At the PET-OMat-S (machine-learned potential) level, orthorhombic copper zinc tin selenide (Cu2ZnSnSe4) (Ama2) shows an energy relative to the I-4 order of 54.39 meV/atom.
According to PET-OMat-S (machine-learned potential), trigonal GaAlN2 (P3m1) (+3% biaxial strain in the (0001) plane, other dimensions held) has an energy relative to the unstrained cell of 27.12 meV/atom and a mean in-plane stress, positive in tension of 12.13 GPa.
According to RPBE, Zr4TiN5 (R-3m) (+0.5% biaxial strain in the (0001) plane) has a density of states within about 0.2 eV of the Fermi level of 0.346 states/eV per atom.
At the DFT (PBE) level, rhombohedral Sr2BN2I (R-3m) shows a volume of 23.8 Å³/atom. As measured, Sr2BN2I (P21/m) has a volume of 23.97 Å³/atom (diffraction).
At the GLLB-SC level, monoclinic ScGa2BP4 (Pm) shows a theoretical band gap of 1.42 eV.
At the PBE+SOC level, orthorhombic CaMgAsI (Pmm2) (remark: doubtful) shows a hole mass (harmonic mean over directions) of 1.982 m_e.
At the revPBE level, wurtzite indium monophosphide (+3% uniaxial strain along [0001]) (remark: doubtful: the gap is so narrow that the bands may be inverted) shows a hole mass (harmonic mean over directions) of 0.072 m_e. When InP (P63mc) is measured, the hole mass is 0.81 m_e (nanostructure, along c, magneto-photoluminescence up to 29 T).
At the DFT (PBEsol) level, monoclinic Ce3ZrO8 (C2/m) (at 10 GPa) shows a lowest optical phonon at the zone centre (negative if imaginary) of 98.99 cm⁻¹.